AgAuTe in Pc, no. 7 by r²SCAN+rVV10 -> shear modulus G 12.6 GPa, modulus of elasticity in tension 33.7 GPa
Mn2F5 in C2/c by r²SCAN+U -> formation enthalpy -2.82 eV atom⁻¹
LiSrSb in P63/mmc by r2SCAN meta-GGA -> V/N 28.2 Å3/atom [expt.: LiSrSb (Pnma): volume 27.29 Å³/atom (diffraction)]
Ga2SnCl8 in C2/m by optB86b-vdW -> mass per unit volume 2.87 g/cm³, E<sub>hull</sub> (compound itself excluded from the hull) 20 meV per atom
DyBi2O4Cl in P4/mmm by r²SCAN+rVV10 -> formation enthalpy -2.31 eV atom⁻¹
Sr<sub>2</sub>Pb<sub>2</sub>CuFeO<sub>6</sub> in Pnc2, no. 30 by r²SCAN+U -> formation enthalpy -1.94 eV atom⁻¹
Rb2P3 in Fmmm by HSE06 hybrid DFT -> calculated band gap 1.35 eV
MnOF<sub>2</sub> in C2/c, no. 15 by r²SCAN+U -> mass per unit volume 4.06 g/cm³, N(E<sub>F</sub>) 0.204 per eV per atom
IrPb in P6<sub>3</sub>/mmc, no. 194 by DFT (PBE) -> shear modulus G 45 GPa, modulus of elasticity in tension 119 GPa
In<sub>5</sub>P<sub>3</sub>S<sub>3</sub> in Pmm2, no. 25 by r²SCAN+rVV10 -> V/N 26.2 Å3/atom
LiVF<sub>3</sub> in R-3, no. 148, element: V by PBEsol+U+V (U and V by linear response) -> largest magnetic moment on any atom calculated with PBEsol+U+V 2.25 μB
Tl<sub>3</sub>B<sub>2</sub>Cl<sub>9</sub> in P-1, no. 2 by r²SCAN+rVV10 -> V/N 26.8 Å3/atom
Cs<sub>2</sub>AgCuO<sub>4</sub> in Amm2, no. 38 by r²SCAN+rVV10 -> magnetization M 0.00 μB per atom
CoCrCl4 in P21212 by r²SCAN+U+rVV10 -> V/N 21.0 Å3/atom
Mn<sub>3</sub>RhGe<sub>4</sub> in R3, no. 146 by r2SCAN meta-GGA -> V/N 14.3 Å3/atom
UHfTe<sub>3</sub> in Cmcm, no. 63 by DFT (PBE) -> formation enthalpy -0.61 eV atom⁻¹
NaRuWO6 in P21/m by r²SCAN+rVV10 -> magnetization M 0.00 μB per atom
LaRhTe in P3m1, no. 156 by r2SCAN meta-GGA -> magnetization M 0.00 μB per atom
Ti<sub>2</sub>Ru<sub>4</sub>GaAs in P4/mmm, no. 123 by r2SCAN meta-GGA -> formation enthalpy -0.72 eV atom⁻¹
trirutile iron(II) tantalate by r²SCAN+U -> shear modulus G 88 GPa, modulus of elasticity in tension 231 GPa
U<sub>2</sub>Ni<sub>3</sub>B in P6<sub>3</sub>/mmc, no. 194 by r2SCAN meta-GGA -> V/N 13.3 Å3/atom
CaZnSe<sub>2</sub> in I-42d, no. 122 by HSEsol -> formation enthalpy -1.37 eV atom⁻¹
Ca2SnCl6 in R-3 by r²SCAN+rVV10 -> V/N 28.2 Å3/atom
Mn4N3 in Pm-3m by r2SCAN meta-GGA -> V/N 10.1 Å3/atom